Calculated properties

Crystal	Symmetry	System	experiment	Method	Remark	Result
NiSiBr6	P4/mmm	-	-	rev-vdW-DF2	-	average volume per atom 30.7 Å^3/atom
GeSiO4	P6_3	-	-	rigid-ion Morse (force field)	doubtful	average volume per atom 18.9 Å^3/atom
Fe2Pt2Co3	I4/mmm	-1.5% biaxial strain parallel to (100)	-	PBE	-	average volume per atom 12.5 Å^3/atom
Ta2TiNbV2C4	Pm	-	-	PBE	-	computed band-gap energy 0.00 eV
In4Se3S	P3m1	-	-	GW (G₀W₀@PBE)	-	computed minimum vertical band gap 1.069 eV
Li5MnCo4O10	C2/m	-	-	PBE+U	-	ΔHf -1.83 eV per atom
ZrNbC2	R-3m	-	-	PBEsol	-	electronic density of states near the Fermi level (within about 0.2 eV) 0.316 states/eV per atom; mean Fermi speed 6.309 10⁵ m/s
CdI2-type SnSe2	-	ε_[1-100] = -3%, uniaxial	unstrained SnSe2 (CdI2 type (C6), P-3m1): smallest direct gap 1.62 eV (direct transition, optical absorption)	HSE06@PBE	-	computed minimum vertical band gap 1.747 eV
InB3N2As2	P3m1	-	-	r2SCAN+rVV10	-	ΔHf 0.65 eV per atom
WS2	P6_3/mmc	ε_[11-20] = +1%, uniaxial	-	PET-OMAD-S+D3(BJ) (machine-learned potential)	-	lowest ω_opt(Γ) (< 0 if imaginary) 33.46 1/cm
CsLi3S2	P-3m1	+1% biaxial strain parallel to (0001)	-	HSE06@PBE	-	computed band-gap energy 3.55 eV
cubic BaZrO3	Pm-3m	at 3 GPa	BaZrO3 (Pm-3m) at ambient pressure: volume 14.73 Å³/atom (diffraction)	PBE	-	average volume per atom 14.8 Å^3/atom
Co2Ag	I4/mmm	under biaxial strain of -3.6% in the (001) plane, other dimensions fixed	-	PBEsol	-	computed band-gap energy 0.00 eV
K2TaNbO6	Fm-3m	-	-	PBEsol	-	density 5.864 g/cm³; mean nearest-neighbour (NN) spacing 2.158 Å; lattice parameter along the a axis 7.976 Å; min. NN distance for Nb 1.993 Å
WMoN2	P-3m1	ε_[1-100] = -3%, uniaxial	-	PET-OMat-S (machine-learned potential)	-	strain energy per atom 14.25 meV per atom; tension-positive uniaxial stress -15.29 GPa
Ta5WC6	Cmmm	ε_[001] = -0.5%, uniaxial	-	PBE	doubtful	strain energy per atom 0.772 meV per atom